First-principles data

Crystal & Space group & Case & Method & Remark & Result & lab value \\
\hline
1T-nickel ditelluride & - & under biaxial strain of -1% in the (0001) plane & DFT-LDA & doubtful: the average over energy may be far from the value at the Fermi level itself, and can even change the other way & density of states within about 0.2 eV of the Fermi level 0.535 states/eV per atom & - \\
La$_{2}$MgGe$_{2}$ & #127 & keeping the MgY$_{2}$Ge$_{2}$ lattice & LAK & - & density of states within about 0.2 eV of the Fermi level 0.318 states/eV per atom & - \\
cubic perovskite rubidium manganese fluoride & - & +1% [110] uniaxial strain & CHGNet 0.3.0 (machine-learned potential) & - & volume 15.9 Å³/atom & - \\
MoTa$_{2}$HfC$_{4}$ & #160 & +3% [1$\bar{1}$00] uniaxial strain & r2SCAN meta-GGA & - & lattice constant a 3.234 Å; lattice constant c 30.77 Å; density 12.46 g/cm³; mean distance to the nearest neighbour 2.229 Å; shortest distance from Hf to its first shell of neighbours 2.270 Å; longest distance from Hf to its first shell of neighbours 2.322 Å & - \\
GaTi$_{2}$ & #194 & - & r2SCAN meta-GGA & - & volume 16.0 Å³/atom & volume 16.15 Å³/atom (diffraction) \\
InB2N3 & Cmc21 & - & PBE0@PBE & - & theoretical smallest direct gap 2.783 eV & - \\
NbMoCSi & R3m & - & PET-MAD-S 1.6 (machine-learned potential) & - & volume 13.5 Å³/atom & - \\
TaP & I41md & - & DFT (PBEsol) & - & volume 15.4 Å³/atom & - \\
CdHgS2 & F-43m & - & DFT (PBEsol) & - & volume 25.1 Å³/atom & - \\
CdZn$_{2}$Se$_{3}$ & #36 & - & HSE06@PBE & - & theoretical smallest direct gap 1.964 eV & - \\
ordered SrSn$_{0.5}$Ge$_{0.5}$F$_{4}$ & #99 & keeping the Ba$_{2}$SnGeF$_{8}$ lattice & vdW-DF-C09 & - & mean electron mass 0.85 m_e & - \\
Fe2PtNi & Pmmm & +3% biaxial strain in the (001) plane & r2SCAN meta-GGA & - & density of states within about 0.2 eV of the Fermi level 0.606 states/eV per atom; mean Fermi velocity 4.469 10⁵ m/s; spin polarisation near the Fermi level -59.05 %; largest spin moment on one atom 3.241 μB & - \\
ordered Hg$_{0.25}$Zn$_{0.75}$Se & #8 & - & Stillinger-Weber (force field) & without LO-TO splitting & top optical phonon 327 cm-1 & - \\
cubic perovskite CsCdF3 & Pm-3m & -2% biaxial strain in the (001) plane & DFT (PBEsol) & - & theoretical smallest direct gap 4.530 eV & - \\
HfSiO4 & P63mc & - & HSE06@PBE & - & theoretical smallest direct gap 6.396 eV & - \\
SrAl2PbO6 & P4/mmm & - & DFT (PBEsol) & - & volume 10.7 Å³/atom & - \\
ReNiCa$_{3}$Se$_{7}$ & #107 & under an applied pressure of 3 GPa & DFT (PBEsol) & - & lattice constant a 4.061 Å; lattice constant c 31.22 Å; density 5.920 g/cm³; mean distance to the nearest neighbour 2.547 Å; shortest distance from Re to its first shell of neighbours 2.426 Å; longest distance from Re to its first shell of neighbours 2.443 Å & - \\
Al$_{2}$Ru$_{3}$ & #187 & - & r2SCAN meta-GGA & doubtful: the average over energy may be far from the value at the Fermi level itself, and can even change the other way & density of states within about 0.2 eV of the Fermi level 1.189 states/eV per atom & - \\
orthorhombic dicalcium silicide & - & -3% [010] uniaxial strain & PW91 & - & mean electron mass 0.18 m_e & - \\
Sn3S2Se4 & Cm & - & HSE06@PBE & - & theoretical band gap 1.18 eV & - \\
Al$_{2}$B$_{2}$N$_{3}$As & #25 & under an applied pressure of 8 GPa & rVV10 & - & volume 12.0 Å³/atom & - \\
α-ThSi2-type lanthanum disilicide & #141 & - & r2SCAN+D3(BJ) & - & density of states within about 0.2 eV of the Fermi level 0.427 states/eV per atom & - \\
B4 zinc oxide & - & +1.6% [1$\bar{1}$00] uniaxial strain & DFT (PBE) & - & mean transverse strain -0.560 % & - \\
WRuO$_{5}$ & #107 & - & DFT (PBE) & - & volume 17.3 Å³/atom & - \\